Computed values

| Compound | Space group | Case | Method | Remark | Result | experiment |
|---|---|---|---|---|---|---|
| NiCdSn₂ | - | (101̄0)-cut slab, ≈7-Å-thick layer with the outermost Sn substituted by Ge, indices in the ordered crystal's lattice basis | DFT-PBEsol | - | density of states within about 0.2 eV of the Fermi level 0.491 states/eV per atom | - |
| TiCo2Mn | Fm-3m | - | DFT (r2SCAN) | doubtful | net moment 1.25 μB per atom | - |
| Mg2CdZnO4 | Cm | La substituting for Mg (site 2 of 2), 1 in 8 | DFT (r2SCAN) | doubtful: it includes the strain energy of another functional's geometry | substitution energy -0.41 eV | - |
| ScTaB4 | Pmmm | neutral C interstitial, 24-atom cell | DFT (LDA) | - | density of states within about 0.4 eV of the Fermi level 0.176 states/eV per atom | - |
| ordered Sn₀.₁₂₅Ge₀.₆₂₅Si₀.₂₅ | P3m1 | neutral Ge on the Si site (site 1 of 2), periodic cell with 32 atoms | DFT-PBE | - | density of states within about 0.4 eV of the Fermi level 0.082 states/eV per atom | - |
| cubic perovskite caesium manganese fluoride | - | substitutional Cu impurity at the Mn site, 1 in every 6 substituted | DFT (r2SCAN) | - | lattice constant a 4.297 Å; mean distance from the doped site to its 6 nearest neighbours 2.159 Å; change in volume per atom -1.476 % | - |
| ordered Cd₀.₅Zn₀.₅Se₀.₅Te₀.₅ | P3m1 | substitutional Sb impurity at the Te site (next to 3 Cd and 1 Zn), x_Sb = 25% | DFT (LDA) | - | calculated gap between filled and empty levels 0.000 eV | - |
| β-indium(II) selenide | P6₃/mmc | nanosheet, 3L | r2SCAN+D3(BJ)-ATM+SOC | - | ionization potential 5.76 eV | - |
| (110)-oriented zinc-blende gallium mononitride surface | F4̄3m | 11.3 Å thick layer | DFT-PBE | doubtful: it includes the strain energy of another functional's geometry | surface energy 1.88 J/m² | - |
| ordered Ba₀.₅Sr₀.₅O | - | (112̄0)-cut slab, ≈8-Å-thick layer, film plane {110} in the underlying cubic frame | DFT-PBE | - | electron affinity 1.22 eV | - |
| Li4ZrTiO6 | C2 | Mg substituting for Li (site 4 of 4), 8.33% Mg | PW91 | - | calculated widest gap near the Fermi level 3.195 eV; calculated gap between filled and empty levels 0.000 eV | - |
| Hf2ZrS4Se2 | C2/m | - | r2SCAN+D3(BJ) | - | volume 23.6 Å³ per atom | - |
| Mg₂Ag₅ | C2/m | - | MACE-MPA-0 (machine-learned potential) | - | lowest optical phonon at the zone centre (negative if imaginary) 66.91 cm⁻¹ | - |
| (101̄0)-oriented H₄NF surface | P6₃mc | 3.8 Å thick layer | r2SCAN+D3(BJ) | - | electron affinity 0.54 eV | - |
| HfZrC | Pmn2₁ | - | DFT-PBE | - | density of states within about 0.4 eV of the Fermi level 0.620 states/eV per atom | - |
| (112̄0)-oriented Li₂NbBiO₆ surface | R3̄ | 10.4 Å thick layer | BLYP | - | ionization potential 6.92 eV | - |
| (112̄0)-oriented ordered In₀.₂₅Ga₀.₇₅As₀.₅Sb₀.₅ surface | P3m1 | 10.7 Å thick layer | DFT-PBE | - | surface energy 0.28 J/m² | - |
| (110)-oriented rock-salt zirconium(III) nitride surface | Fm3̄m | 9.7 Å thick layer | LDA (VWN) | - | density of states within about 0.2 eV of the Fermi level 0.371 states/eV per atom | - |
| Lu₃GaO₆ | R3̄ | neutral O-site vacancy (site 1 of 2), 40-atom cell, chemical potentials of the pure elements | DFT-PBEsol | - | defect formation energy 5.81 eV | - |
| D03 TaW₃ | - | neutral W-site vacancy (next to 4 Ta and 4 W), Ta-rich case, periodic cell with 32 atoms | PET-MAD-S 1.6 (machine-learned potential) | - | defect formation energy 2.73 eV | - |
| WPt | P4/mmm | neutral Pt-site vacancy, periodic cell with 32 atoms | DFT-PBE | - | mean outward shift of the defect site's first shell of neighbours -0.057 Å; largest shift of a host atom 0.069 Å | - |
| BaCl2 | - | (10-10) film, about 14 Å thick, with I for the outermost Cl | PBEsol+SOC | - | ionization potential 6.18 eV | - |
| perovskite BaZrS3 | Pnma | - | DFT-PBEsol | - | calculated band gap 0.91 eV | band gap 1.73 eV (perovskite, direct, UV-Vis and photoluminescence) |
| (110)-oriented rock-salt stannous selenide surface | - | 12.6 Å thick layer | rev-vdW-DF2 | - | electron affinity 4.17 eV | SnSe (orthorhombic (GeS-type, Pnma)): electron affinity 4.03 eV ((100) face, photoemission plus optical absorption) |